First-principles data

[r2SCAN] Pb2ZrTiO6 (space group I4/m), +1.6% biaxial strain in the (001) plane: calculated E_g = 2.5 eV
[LDA] SnZr2WS8 (space group #6), 4 GPa: calculated E_g = 0.0 eV
[PBEsol] In6TeO12 (space group #148): calculated E_g = 1.1 eV
[r2SCAN] thortveitite-type Mg2As2O7 (space group #12): calculated E_g = 4.2 eV
[r2SCAN] anatase TiO2: calculated E_g = 2.6 eV [measured: band gap 3.2 eV (anatase, bulk)]
[vdW-DF2] Nb2AgNaO6 (space group #146): calculated E_g = 2.2 eV
[GFN1-xTB (tight binding)] α-Si3N4, -1% (11-20) biaxial strain: calculated E_g = 4.7 eV [measured: unstrained Si3N4 (P31c): optical gap 5.6 eV (powder, diffuse reflectance edge)]
[HSE06] AlN, two-dimensional crystal, in-plane strain: -0.8%, biaxial: calculated E_g = 4.1 eV